r2SCAN meta-GGA run on Sb4Te3 (space group R-3m), S substituting for Te (3-fold site), 16.7% S finished: unit-cell parameter a = 4.270 Å, lattice constant c = 42.84 Å, average bond length at the dopant site (3 nearest neighbors) = 2.754 Å, relative change in mean atomic volume = -3.364 %
OFR2 run on rhombohedral Y4RuIr2 (space group #166), Ir_i⁰, pure-element reservoirs, 28-atom supercell (remark: doubtful: it includes the strain energy of another functional's geometry) finished: energy of formation = -1.04 eV
r2SCAN meta-GGA run on NbMoSi (space group Pnma), (001) surface, 8.0 Å film finished: electronic DOS in a window of about ±0.2 eV centered on the Fermi energy = 0.711 states/eV per atom
r2SCAN meta-GGA run on tetragonal Y3TaPd12 (space group #123), Y_Pd⁰ (site 4 of 5), pure-element reservoirs, 32-atom supercell finished: energy of formation = 1.52 eV
MACE-MPA-0 (machine-learned potential) run on MnIrPtGa (space group I-4m2), neutral Pt-on-Ga antisite, 32-atom cell, from the pure elements finished: energy of formation = 1.05 eV
r2SCAN meta-GGA run on monoclinic Al5N4As (space group #8) finished: electronic DOS in a window of about ±0.4 eV centered on the Fermi energy = 0.093 states/eV per atom
DFT (PBEsol) run on alpha-quartz GeO2 (space group #152), Cd_Ge, 1 out of 9 finished: substitutional energy = 6.54 eV
MACE-MPA-0 (machine-learned potential) run on orthorhombic CaTiO3 finished: enthalpy of formation = -3.30 eV atom⁻¹ [observed: formation enthalpy -1660.8 kJ/mol (perovskite, 298 K)]
r2SCAN meta-GGA run on TiCu2, slab model of the (10-10) surface, approximately 7 Å thick, with Co on the outermost Cu sites (remark: doubtful) finished: electronic DOS in a window of about ±0.2 eV centered on the Fermi energy = 0.930 states/eV per atom, spin polarization ratio near the Fermi energy = -22.39 %, largest local spin magnetic moment μ_spin = 1.829 Bohr magnetons
HSE06 hybrid DFT run on rhombohedral Ta4Mo (space group #166) (remark: doubtful: it includes the strain energy of another functional's geometry) finished: enthalpy of formation = -0.09 eV atom⁻¹
HSE06 hybrid DFT run on Ta3CSe3, Se_C⁰ in a sheet, pure-element reservoirs, 28-atom supercell (remark: doubtful: it includes the strain energy of another functional's geometry) finished: energy of formation = 2.78 eV
DFT-LDA run on MgAg2Cu, slab model of the (110) surface, approximately 11 Å thick, with Au on the outermost Ag sites finished: work function Φ = 4.32 eV
WC run on tetragonal ordered In0.2Al0.8Sb (100) surface (space group #119), d_slab = 8.8 Å finished: ionization potential = 4.67 eV
RS-DDH run on orthorhombic Mg2PdO4 (space group #74), V_Mg⁰ (4-fold site), 56 atoms per supercell (remark: doubtful) finished: calculated largest spacing between adjacent energy levels near the Fermi level = 1.527 eV
r2SCAN meta-GGA run on triclinic K2Cu3Se4O12 (space group #2) finished: largest local spin magnetic moment μ_spin = 0.707 Bohr magnetons
PET-OMAD-S (machine-learned potential) run on Sr2Ag3ZnAl4 (space group P-4m2) finished: compression modulus = 61 GPa
PBEsol+DMFT run on monoclinic Mo3IrPt2 (001) surface (space group #10), d_slab = 13.3 Å finished: maximum PM-phase persistent d-shell moment = 0.170 Bohr magnetons, max. instantaneous d moment = 1.833 Bohr magnetons, effective mass enhancement = 1.100
HSE06 hybrid DFT run on chalcopyrite CdGeP2 (space group I-42d) finished: calculated largest spacing between adjacent energy levels near the Fermi level = 1.676 eV, calculated electronic gap between occupied and empty levels = 1.676 eV [observed: band gap 1.8 eV]
DFT (PBEsol) run on tetragonal Ta3Nb2Au (101) surface (space group #123), d_slab = 12.6 Å finished: electronic DOS in a window of about ±0.2 eV centered on the Fermi energy = 0.968 states/eV per atom
r2SCAN meta-GGA run on tetragonal MgFe2Pd9 (space group #123), Pd_Mg⁰, 48 atoms per supercell finished: average outward displacement of the defect's nearest neighbors = -0.003 Å, maximum atomic displacement in the host lattice = 0.012 Å
r2SCAN meta-GGA run on Al2BPAs2 (space group P3m1), (11-20) surface, 9.4 Å film finished: ionization potential = 5.15 eV
DFT (PBEsol) run on cubic TiRhCu4 (space group #216), V_Ti⁰, 24 atoms per supercell finished: electronic DOS in a window of about ±0.4 eV centered on the Fermi energy = 0.636 states/eV per atom
DFT (PBEsol) run on NbVFe2 (space group P4/mmm) (remark: doubtful: it relaxed to a cell whose proportions differ from the given one's by over 8%) finished: electronic DOS in a window of about ±0.4 eV centered on the Fermi energy = 0.940 states/eV per atom, spin polarization ratio near the Fermi energy = -5.82 %, largest local spin magnetic moment μ_spin = 0.232 Bohr magnetons
r2SCAN meta-GGA run on orthorhombic TaCo2B4 (001) surface (space group #71), d_slab = 18.5 Å finished: mean nearest-neighbour (NN) spacing = 1.930 Å, film thickness (nucleus to nucleus) = 16.82 Å, shortest nearest-neighbor distance = 1.783 Å